Simulation summary

formula & symmetry & system & theory & remark & result & experiment \\
\hline
InSbSeTe2 & - & sheet, on the lattice of BiSbSeTe2 & PBEsol & - & lowest optical phonon at the zone centre (negative if imaginary) 18.99 cm⁻¹ & - \\
orthorhombic O6TiZr2 & No. 71 & external pressure of 3 GPa & r2SCANh & - & calculated band gap 3.0 eV & - \\
Li2MnCl4 & Fmmm & - & PBEsol & doubtful & hole mass (harmonic mean over directions) 3.394 m_e & - \\
orthorhombic NbSi4TiW2 & No. 25 & +2% [010] uniaxial strain & BLYP & doubtful: it relaxed to a cell whose proportions differ from the given one's by over 8% & volume 16 Å³/atom & - \\
orthorhombic Hf2N4RuZr & No. 47 & (001) plane strained biaxially by +0.8% & r²SCAN & - & lattice constant a 3.238 Å; lattice constant b 4.572 Å; lattice constant c 6.154 Å; density 11.03 g/cm³; mean distance to the nearest neighbour 2.219 Å; shortest distance from Zr to its first shell of neighbours 2.252 Å & - \\
Al4HfZrC5 & R3m & -2.4% biaxial strain in the (0001) plane & PBEsol & - & volume 11 Å³/atom & - \\
cubic CoCr2Ga & No. 225 & external pressure of 6 GPa & r²SCAN & - & net moment 1.7 μB/atom & - \\
zinc-blende TiC & F-43m & - & optB88-vdW & - & volume 13 Å³/atom & TiC (Fm-3m): volume = 10.13 Å³/atom (diffraction) \\
hexagonal ordered ScGa0.5Al0.5O3 & No. 187 & - & MACE-MPA-0 (machine-learned potential) & - & shear modulus (Hill average) 88.96 GPa; Young's modulus (Hill average) 228.4 GPa; elastic constant C11 290.6 GPa; elastic constant C12 135.5 GPa; elastic constant C13 125.5 GPa; elastic constant C33 241.0 GPa & - \\
tetragonal elemental iron & No. 139 & - & r²SCAN & - & density of states within about 0.4 eV of the Fermi level 1.115 states/eV per atom; largest spin moment on one atom 2.163 μB & Fe (fcc, Fm-3m): ordered moment = 0.7 μB (for Fe, metastable fcc phase) \\
monoclinic CdO4SnZn2 & No. 6 & - & SevenNet-0 (machine-learned potential) & - & bulk modulus 72 GPa & - \\
hexagonal CuIn2O6Sn & No. 187 & (0001) plane strained biaxially by +0.5% & CHGNet 0.3.0 (machine-learned potential) & - & energy relative to the unstrained cell 0.386 meV/atom; mean in-plane stress, positive in tension 0.986 GPa & - \\
rhombohedral MgNiO6Ti2 & No. 146 & - & rigid-ion Morse (force field) & - & shear modulus (Hill average) 81.05 GPa; Young's modulus (Hill average) 209.7 GPa; elastic constant C11 330.7 GPa; elastic constant C12 131.1 GPa; elastic constant C13 84.86 GPa; elastic constant C33 277.7 GPa & - \\
trigonal BHfW & No. 156 & fixed HfWC cell & WC & - & density of states within about 0.2 eV of the Fermi level 0.709 states/eV per atom; mean Fermi velocity 3.608 10⁵ m/s & - \\
Cs2FI & P4/mbm & - & rSCAN & - & volume 42 Å³/atom & - \\
rhombohedral copper indium ditelluride & No. 160 & (0001) plane strained biaxially by -1.6% & PET-OMAD-S (machine-learned potential) & - & energy relative to the unstrained cell 4.590 meV/atom; mean in-plane stress, positive in tension -1.595 GPa & - \\
orthorhombic AsGe2Sn & No. 25 & - & PBEsol & - & lattice constant a 5.365 Å; lattice constant b 5.388 Å; lattice constant c 2.891 Å; density 6.734 g/cm³; mean distance to the nearest neighbour 2.757 Å & - \\
B2 CoAl & Pm-3m & - & PBEsol & without LO-TO splitting & top optical phonon 341 cm-1 & - \\
tetragonal O6RuSr2Ti & No. 123 & (100) plane strained biaxially by -2.4% & PET-OMat-S (machine-learned potential) & - & volume 12 Å³/atom & - \\
cubic trilithium arsenide & No. 225 & - & SCAN & - & volume 14 Å³/atom & Li3As (P63/mmc): volume = 16.27 Å³/atom (diffraction) \\
trigonal AlGaInP3 & No. 156 & under +2.4% shear between [1-100] and [0001] & HSE06@PBE & - & calculated band gap 1.7 eV & - \\
orthorhombic As4In6NP & No. 25 & (001) plane strained biaxially by +1.2% & GFN1-xTB (tight binding) & - & energy relative to the unstrained cell 1.264 meV/atom; mean in-plane stress, positive in tension 0.667 GPa & - \\
cubic ordered InAs0.75P0.25 & No. 215 & - & HSE06 & - & calculated band gap 0.4 eV & - \\
zinc-blende gallium mononitride & - & - & GFN1-xTB (tight binding) & - & energy relative to the P63mc structure -219.8 meV/atom & - \\
rhombohedral FeNi3 & No. 166 & (0001) plane strained biaxially by +1% & SevenNet-0 (machine-learned potential) & - & energy relative to the unstrained cell 1.376 meV/atom; mean in-plane stress, positive in tension 2.082 GPa & - \\
tetragonal AlAs2Ga2Sb & No. 119 & (001) plane strained biaxially by +1%, remaining dimensions unchanged & PBE & - & mean distance to the nearest neighbour 2.553 Å; shortest distance from Al to its first shell of neighbours 2.524 Å; longest distance from Al to its first shell of neighbours 2.524 Å & - \\
tetragonal tin(IV) oxide & No. 137 & external pressure of 2 GPa & PET-MAD-S 1.6 (machine-learned potential) & without LO-TO splitting & top optical phonon 748 cm-1 & SnO2 (rutile, P42/mnm) at ambient pressure: highest zone-centre phonon = 776 cm⁻¹ (B2g Raman) \\
rhombohedral ordered PbZr0.5Ti0.5O3 & No. 160 & - & AM05 & - & calculated band gap 2.6 eV & - \\
rock-salt magnesium selenide & - & - & HSE06+D3(BJ) & - & calculated smallest direct gap 3.383 eV & MgSe (zinc blende, F-43m): band gap = 4.05 eV (300 K) \\
orthorhombic BiO7TaY2 & No. 74 & - & MACE-MPA-0 (machine-learned potential) & - & bulk modulus 152 GPa & - \\
rhombohedral iron palladium & No. 166 & (0001) plane strained biaxially by -3% & LDA & - & density of states within about 0.2 eV of the Fermi level 0.785 states/eV per atom; mean Fermi velocity 4.319 10⁵ m/s; spin polarisation near the Fermi level -48.60 %; largest spin moment on one atom 2.693 μB & unstrained FePd (CuAu (L1_0) type, ordered, P4/mmm): ordered moment = 2.9 μB (for Fe, extrapolated to 0 K, neutron diffraction and magnetization) \\
Zr2InB & P63/mmc & +1.5% shear strain between [11-20] and [1-100] & PBEsol & - & density of states within about 0.2 eV of the Fermi level 0.719 states/eV per atom; energy relative to the unstrained cell 0.847 meV/atom; shear stress 0.926 GPa & - \\